First-principles data

MACE-MPA-0 (machine-learned potential) gives CaPb2Nb3O9 in P-3m1 a volume of 14 Å³ per atom.
vdW-DF3-opt2 predicts that SrAgSb in P-6m2 has a volume of 28 Å³ per atom. Experiment gives SrAgSb (P63/mmc) a volume of 27.93 Å³/atom (diffraction).
DFT (PBEsol) gives wurtzite LiBr in P63mc (at 1.5 GPa) a volume of 23 Å³ per atom. In experiments on LiBr (Fm-3m) at ambient pressure, the volume is 20.81 Å³/atom (diffraction).
DFT (PBEsol) gives La5AgS8 in I-4 an electron effective mass m* of 0.71 mₑ.
DFT (PBEsol) predicts that Mg2AlSbN4 in Pmn21 (+0.75% uniaxial strain along [001]) has a volume of 13 Å³ per atom.
DFT (LDA) predicts that CrNi5C2N2 in Cm (at 6 GPa) has a DOS within ~0.2 eV of EF of 0.581 states/eV per atom.
PBE0 gives AlBiO3 in C2/m a strong optical absorption onset E_onset at 10 μm⁻¹ of 4.879 eV, a reflectance at 589 nm of 13.47 %, a refractive index at 589 nm of 2.159, a k (589 nm) of 0.000, a refractive index at 193 nm of 2.739 and a k (193 nm) of 0.850.
DFT (r2SCAN) predicts that Mn2Hg3Se2Te3 in C2/m has an average nearest-neighbor distance at the 6-coordinate Mn site of 2.657 angstrom.
DFT (r2SCAN) gives Mg2ZnSnO4 in C2/m a density of 5.330 g cm⁻³, an average nearest-neighbour interatomic distance of 2.097 angstrom, a length of lattice vector a of 10.39 angstrom, a lattice parameter b of 3.046 angstrom, a unit-cell parameter c of 5.929 angstrom and a β (conventional cell) of 99.80 degrees.
PET-OMAD-S+D3(BJ) (machine-learned potential) gives BeCu2GeTe4 in I-4 a heat of formation of 0.0 eV atom⁻¹.
PET-MAD-S 1.6 (machine-learned potential) predicts that Ag5Ge in Amm2 has a bulk elastic modulus of 87 GPa.
PET-OMat-S (machine-learned potential) gives PdPt6 in R-3m an elastic stiffness coefficient c11 of 348.0 GPa, an elastic stiffness coefficient c12 of 190.9 GPa, an elastic stiffness coefficient c13 of 131.6 GPa, an elastic stiffness coefficient c33 of 409.2 GPa and an elastic stiffness coefficient c44 of 19.44 GPa.
DFT (r2SCAN) predicts that PbCdSnTe3 in P3m1 (+3.6% biaxial strain in the (0001) plane, other dimensions held) has a strain-induced change in total energy of 20.39 meV per atom and a half-trace of the in-plane stress tensor (compression negative) of 2.531 GPa.
PET-OMat-S (machine-learned potential) predicts that Co5NiIn6 in Cmmm (remark: without LO-TO splitting) has an ω_max(Γ) of 204 cm-1.
vdW-DF-cx predicts that TiAg8 in I4/mmm (remark: doubtful: it includes the strain energy of another functional's geometry) has a heat of formation of 0.1 eV atom⁻¹.
DFT (r2SCAN) predicts that Sr2HfTiO6 in I4/m (+3% shear strain between [001] and [110]) has a strain-induced change in total energy of 2.981 meV per atom and a shear component of the stress tensor of 2.796 GPa.
PET-OMat-S (machine-learned potential) predicts that YCrPt6 in P4/mmm (remark: without LO-TO splitting) has an ω_max(Γ) of 216 cm-1.
PET-OMat-S (machine-learned potential) predicts that Ti2NbVSi4 in Pmmm (-4.5% biaxial strain in the (010) plane) has a volume of 14 Å³ per atom.
r2SCAN+D3(BJ) gives SiS in Cmc21 (+1.5% uniaxial strain along [100]) (remark: doubtful: the cells may differ in a second way, such as a distortion that only some of them made, so their differences needn't come from the stated change) a calculated minimum vertical band gap of 0.413 eV.
DFT (PBEsol) gives IrCo3 in Imm2 (-0.8% biaxial strain in the (001) plane) a volume of 11 Å³ per atom.
HISS predicts that CoCu3 in Cmmm has a calculated energy gap of 0.0 eV.
r2SCAN+D3(BJ) predicts that C14H18Au2Cl4N2 in C2/m (+1.5% biaxial strain in the (001) plane, other dimensions held) has a calculated minimum vertical band gap of 1.652 eV.
DD-r2SCANH predicts that YTaO4 in Cmc21 has a calculated energy gap of 5.8 eV. When YTaO4 (P2/c) is measured, the band gap is 5.1 eV (powder, absorption edge and luminescence excitation).
DFT (PBEsol) gives LaTaO4 in Cmc21 (+3% uniaxial strain along [100], other dimensions held) (remark: doubtful) a hole eff. mass (directional harmonic avg.) of 2.532 mₑ.
DFT (PBEsol) predicts that NaC9H7O7 in P-1 (-0.5% uniaxial strain along [001]) has a lowest zone-center optical phonon frequency (negative if imaginary) of 54.58 cm-1, a ⟨ε∞⟩ of 2.694 and a mean long-wavelength refractive index of 1.641.
hybrid DFT (HSE06) predicts that BAl2P2As in P3m1 has a heat of formation of -0.4 eV atom⁻¹.
rSCAN predicts that CoAuAl in F-43m (remark: not the ground state) has a DOS within ~0.2 eV of EF of 0.860 states/eV per atom, an average electron speed at the Fermi level of 3.908 10⁵ m/s, a near-EF spin polarization of -57.60 % and a maximum local spin moment of 1.943 μB.
hybrid DFT (HSE06) gives Ti2S3 in R-3 (-1.5% uniaxial strain along [11-20]) a volume of 17 Å³ per atom.
MACE-MPA-0 (machine-learned potential) gives Ir4HgAl3 in P4/mmm (remark: doubtful: it relaxed to a cell whose proportions differ from the given one's by over 8%) a lowest zone-center optical phonon frequency (negative if imaginary) of 74.37 cm-1.
r2SCAN+rVV10 gives TiPt2S3Se3 in P3m1 (+0.8% biaxial strain in the (0001) plane) a calculated energy gap of 0.3 eV.
SCC-DFTB+LJ (tight binding) gives monoclinic benzene (C6H6) (-1.5% biaxial strain in the (001) plane) a calculated minimum vertical band gap of 5.287 eV.
DFT (r2SCAN) predicts that Sr2Lu2O5 in P4/mmm (remark: doubtful: the cell is unstable against strain in DFT) has an elastic stiffness coefficient c11 of 154.5 GPa, an elastic stiffness coefficient c12 of 165.5 GPa, an elastic stiffness coefficient c13 of 63.21 GPa, an elastic stiffness coefficient c33 of 139.6 GPa and an elastic stiffness coefficient c44 of 34.12 GPa.